## T′-phase Nd$_{2}$CuO$_{4}$, at the r2SCAN+D4 geometry
HSE results
remark: on the structure from r²SCAN+D4, of the electrons alone, at long wavelengths
refractive index: 2.17
birefringence: 0.266

## chalcopyrite ZnSnP2 (I-42d), on the r2SCAN+D4 structure
r²SCAN results
remark: of the electrons alone, at long wavelengths
refractive index: 3.24
birefringence: 0.00165

## rhombohedral LiNbO$_{3}$ (R3c, #161)
r2SCAN+D3 results
remark: of the electrons alone, at long wavelengths
refractive index: 2.22
birefringence: 0.0525
observed: refractive index = 2.286 (single crystal, n0), size of the birefringence = 0.09 (single crystal, at 589 nm)

## orthorhombic perovskite NdScO$_{3}$
revPBE+D3 results
remark: of the electrons alone, at long wavelengths
refractive index: 2.21
birefringence: 0.0606
observed: NdScO3 (Pnma): refractive index = 2.15 (film, ellipsometry at 400 nm)

## LiZnPO4 (Cc)
GGA-PBEsol results
remark: of the electrons alone, at long wavelengths
refractive index: 1.65
birefringence: 0.0120

## rock salt EuO
HSE results
remark: of the electrons alone, at long wavelengths
refractive index: 2.96
birefringence: 0.000
observed: refractive index = 2.25 (at 4f-5d absorption edge)

## inverse perovskite LiBaF$_{3}$, geometry: r2SCAN
r2SCAN with independent particles and r2SCAN's gap, at 589 nm results
refractive index: 1.61
birefringence: 0.000
observed: refractive index = 1.544 (powder, at 589 nm, grain immersion)

## CdCl2-type NiCl$_{2}$, using the Hubbard-U-corrected r2SCAN-rVV10 structure
r2SCAN+U+rVV10 with independent particles and G0W0's gap, at long wavelengths results
refractive index: 1.92
birefringence: 0.0687

## monteponite (CdO)
r2SCANh results
remark: of the electrons alone, at long wavelengths
refractive index: 2.30
birefringence: 0.000
observed: refractive index = 2.49 (monteponite (halite type), at 589 nm)

## orthorhombic MgTe$_{2}$O$_{5}$ (Pbcn, #60)
HSE results
remark: of the electrons alone, at long wavelengths
refractive index: 1.97
birefringence: 0.107

## NbSbO4 (Pna21)
LDA results
remark: of the electrons alone, at long wavelengths
refractive index: 2.55
birefringence: 0.0879
observed: refractive index = 2.44 (stibiocolumbite, at 589 nm, middle principal value)

## spinel ZnGa$_{2}$O$_{4}$
LDA results
remark: of the electrons alone, at long wavelengths
refractive index: 2.04
birefringence: 0.000
observed: refractive index = 2.074 (spinel, single crystal, at 300 nm, ellipsometry)

## 7M-Ca$_{2}$Ta$_{2}$O$_{7}$
LDA results
remark: of the electrons alone, at long wavelengths
refractive index: 2.18
birefringence: 0.0116

## natisite-type Li$_{2}$TiGeO$_{5}$
LDA results
remark: of the electrons alone, at long wavelengths
refractive index: 1.96
birefringence: 0.0680

## monoclinic Ba(N$_{3}$)$_{2}$ (P2$_{1}$/m, #11)
HSE results
remark: of the electrons alone, at long wavelengths
refractive index: 1.68
birefringence: 0.307

## inverse spinel CuFe$_{2}$O$_{4}$ (Imma, #74), r2SCAN+D3 geometry
HSE results
remark: D3 may have made this false; on the structure from r²SCAN+D3, of the electrons alone, at long wavelengths
refractive index: 2.34
birefringence: 0.160